DFT results

the Ir-Rh-Al compound IrRhAl2 (Cmme) was studied in DFT (LDA) (remark: doubtful: it includes the strain energy of another functional's geometry), where its heat of formation equals -0.7 eV atom⁻¹.
the Al-Cu compound AlCu (I41/amd) was studied in DFT (r2SCAN), where its electrical resistivity at 300 K equals 7 micro-ohm cm. Experimentally, AlCu (C2/m) has a resistivity of 8.7 μΩ cm (295 K).
Within DFT (r2SCAN), the lithium platinum antimonide Li2PtSb (F-43m) is found to have a cell volume per atom of 16 Å³/atom.
Pd2P4S11O (P2) was studied in MACE-MPA-0 (machine-learned potential), where its bulk modulus B equals 23 GPa.
Within PET-OMat-S (machine-learned potential), TaNiB (Cmcm) is found to have a cell volume per atom of 11 Å³/atom.
the yttrium ruthenium gallium silicide YRu2GaSi (I4mm) was studied in hybrid DFT (HSE06), where its calculated energy band gap equals 0.0 eV.
Cs2Ga2SeTe3 (C2) was studied in r2SCAN+D3(BJ)+SOC, where its m_e* equals 0.47 mₑ.
Within SOGGA, the strontium calcium gallium nitride Sr2CaGaN3 (P4/mmm) (strained +3.6% in shear between [110] and [001]) is found to have a strain energy per atom of 2.365 meV per atom and a τ of 1.182 GPa.